DFT results

AlNdO3 in R-3c, no. 167 by r2SCAN -> volume 10.6 Å³ per atom [measured: volume = 10.69 Å³/atom (diffraction)]
As4BeGeSnZn in I-4, no. 82 by r2SCAN -> volume 22.4 Å³ per atom
NbO4Sc in I4_1md, no. 109 by HSE06 -> volume 11.8 Å³ per atom
Be3N2 in R3m, no. 160 by r²SCAN+rVV10 -> volume 6.8 Å³ per atom [measured: Be3N2 (Ia-3): volume = 6.75 Å³/atom (diffraction)]